First-principles data

compound; symmetry; case; experiment; theory; remark; result
MoRu2Al; #225; -; -; PBEsol; -; lattice constant a 6.055 Å
Ta2V; I4/mmm; (110) surface, 11.2 Å film; -; PBE; doubtful: it includes the strain energy of another functional's geometry; surface energy 2.37 J/m2
ordered TaWSe2.5Te1.5; #156; selenium-site arsenic (site 2 of 5), 1/15 substitution; -; LDA; doubtful: it includes the strain energy of another functional's geometry; substitution energy 1.71 eV
ordered In0.5Ga0.25Al0.25As0.5P0.5; #25; -; -; PBE+D3; -; volume 24.4 Å³/atom
Li4Ag2PbBi; #160; (11-20) surface, slab thickness = 4.7 Å; -; PBE+D3(BJ); -; density of states within about 0.2 eV of the Fermi level 0.358 states/eV per atom
magnesium metasilicate; -; thin (100)-oriented layer, thickness: approx. 10 Å, indexing: ordered cell; -; vdW-DF2; -; ionization potential 6.78 eV
Ga3PAs2; #156; (11-20) surface, slab thickness = 7.9 Å; -; PBEsol; -; ionization potential 5.08 eV
RuCo3Ni2; #156; (11-20) surface, slab thickness = 6.3 Å; -; PBEsol; -; "density of states within about 0.2 eV of the Fermi level 1.363 states/eV per atom; spin polarisation near the Fermi level -52.74 %; largest spin moment on one atom 1.918 μB"
MgO; Fm-3m; -; band gap = 7.8 eV; GLLB-SC; -; calculated smallest direct gap 8.397 eV
LiSc2Pt; #225; (110) surface, slab thickness = 6.9 Å; -; r²SCAN; -; density of states within about 0.2 eV of the Fermi level 1.190 states/eV per atom
NaNO2; Imm2; neutral Na interstitial, 32-atom cell, from the pure elements; -; r²SCAN; doubtful; formation energy -0.19 eV
Zr2CN; P4/nmm; (100) surface, 4.9 Å film; -; PBEsol; -; work function 3.18 eV
double perovskite Ba2ZnMoO6; -; -; -; PET-OMat-S (machine-learned potential); -; volume 13.8 Å³/atom
Ge3Sn; P21/m; (010) surface, 4.1 Å film, hydrogen-capped; -; vdW-DF2; -; ionization potential 5.62 eV
In3AlGa2P3As3; #8; -; -; PET-OMAD-S (machine-learned potential); -; "shear modulus (Hill average) 30.50 GPa; Young's modulus (Hill average) 78.96 GPa; highest zone-centre vibration of the computed cell 356.9 cm⁻¹; energy of mixing from InAlPAs and InGaPAs in the R3m structure 1.044 meV/atom"
6H-zinc monosulfide; #186; zinc-site silver (site 2 of 3), 1/18 substitution; -; PBEsol; doubtful; "net spin moment of the cell 0.084 μB; largest spin moment on one atom 0.014 μB"
TaRu2Al; P4/mmm; (110) surface, 8.8 Å film; -; PBE; -; density of states within about 0.2 eV of the Fermi level 0.591 states/eV per atom
Al3As2P; #36; -; -; PBE; -; "density 3.209 g/cm³; mean distance to the nearest neighbour 2.417 Å; lattice constant a 11.97 Å; lattice constant b 6.909 Å; lattice constant c 6.552 Å; mean distance from P to its 4 nearest neighbours 2.392 Å"
ordered ZnS0.5Se0.5; #21; neutral selenium vacancy, in-plane biaxial strain of +0.75%, (110) orientation (pseudocubic {100}), 32-atom simulation cell; -; PBE; -; "mean outward shift of the defect site's first shell of neighbours -0.122 Å; largest shift of a host atom 0.702 Å"
rock-salt terbium(III) nitride; -; (001) surface, slab thickness = 4.9 Å; -; WC; -; "density of states within about 0.2 eV of the Fermi level 4.236 states/eV per atom; spin polarisation near the Fermi level -98.77 %; largest spin moment on one atom 5.931 μB"
ordered Ta0.75Nb0.25; #225; -; -; SCAN; -; density of states within about 0.4 eV of the Fermi level 1.299 states/eV per atom
MoRu7; #35; -; -; PBEsol; -; "lattice constant a 5.413 Å; lattice constant b 8.545 Å; lattice constant c 4.688 Å"
ordered GaSb0.75P0.25; #215; -; -; PBE; -; energy of mixing from GaSb and GaP in the F-43m structure 50.22 meV/atom
B1 scandium(III) nitride; -; (001) surface, slab thickness = 6.8 Å; -; r²SCAN; -; ionization potential 3.67 eV
Co3Ru; #221; -; -; WC; -; "density of states within about 0.4 eV of the Fermi level 1.643 states/eV per atom; spin polarisation near the Fermi level -1.21 %; largest spin moment on one atom 0.992 μB"
wurtzite AlN; P63mc; (11-20) surface, 6.2 Å film; AlN (wurtzite, P63mc): electron affinity = 1.9 eV (298 K); PBEsol; -; electron affinity 3.10 eV
IrSbS; #31; (100) surface, slab thickness = 5.8 Å; -; revPBE; -; surface energy 1.29 J/m2
Cd2HgF6; #71; -; -; PBE+D3; doubtful; hole mass (harmonic mean over directions) 3.760 m_e
ordered Sc0.25In0.5Al0.125Ga0.125N; #38; -; -; PET-OMat-S (machine-learned potential); doubtful: the cells may differ in a second way, such as a distortion that only some of them made, so their differences needn't come from the stated change; volume 11.9 Å³/atom
cadmium monoxide; #216; (110) surface, slab thickness = 3.6 Å; -; PBE; -; electron affinity 4.64 eV
Mn3Fe4; #166; (0001) surface, slab thickness = 5.6 Å; -; optB86b-vdW; doubtful; "density of states within about 0.2 eV of the Fermi level 1.008 states/eV per atom; spin polarisation near the Fermi level -1.96 %; largest spin moment on one atom 2.617 μB"
ScSbSe2Te; R3m; sheet, 3 layers; -; rev-vdW-DF2; -; cleavage energy 0.69 J/m2